First-principles data

Formula, Symmetry, System, expt., Method, Remark, Average volume per atom [Å³/atom]
CdCo2P2, I4/mmm, (100)-plane biaxial strain: +1.5%, -, MACE-MPA-0 (machine-learned potential), -, 14
AgSnGaF6, P3, (0001)-plane biaxial strain: -3%, -, BEEF-vdW, -, 15
CaMg6La, P-6m2, -, -, r2SCAN, -, 27
pyrochlore Lu2Ti2O7, -, under 6 GPa pressure, -, PBEsol, -, 11
Sr3SSe2, Immm, -, -, HSE06, -, 30
LiRh2In, Fm-3m, -, -, TM, -, 15
Mn5Cu, Cmmm, -, -, PBEsol, doubtful, 11
GeSi2, P-3m1, (0001)-plane biaxial strain: +0.5%, -, Tersoff (force field), -, 21
PbCdO2, Pnma, at 8 GPa, -, PBEsol, -, 15
LaCuGa2Al, Imm2, -, -, SevenNet-l3i5 (machine-learned potential), -, 19
RbMgH2F, P4/mmm, -, -, r2SCAN, -, 14
PtCl2Br2, P2/m, -, -, optB88-vdW, -, 25
BaMg6Al2, P4/mmm, -, -, PET-OMat-S (machine-learned potential), -, 25
La2TiNbGe2, P-4m2, (001)-plane biaxial strain: -1%, -, PBEsol, -, 22
Ag2HgGeS4, I-42m, (001)-plane biaxial strain: -3%, -, mBEEF, -, 23
Sn3Ge4C, P3m1, +1% uniaxial deformation along [0001], -, PBEsol, -, 24
KLaSTe, R3m, -, -, PBEsol, -, 33
A15 V3Sb, Pm-3n, -, volume 14.71 Å³/atom (diffraction), AM05, -, 15
CdHg2Zn2O5, R3m, -, -, PBEsol, -, 15
Ta2VMo2, R-3m, -, -, r²SCAN+SOC, -, 16
Na2SO4, I-42m, -, Na2SO4 (Cmcm): volume 12.57 Å³/atom (diffraction), PBEsol, -, 16
GeTe, P6_3/mmc, -, GeTe (Fm-3m): volume 27.27 Å³/atom (diffraction), PET-MAD-S 1.6 (machine-learned potential), -, 27
MoNbAl2, P4/mmm, -, -, r²SCAN+rVV10, -, 16
Nb5Ir, Cmmm, -, -, r2SCAN, -, 17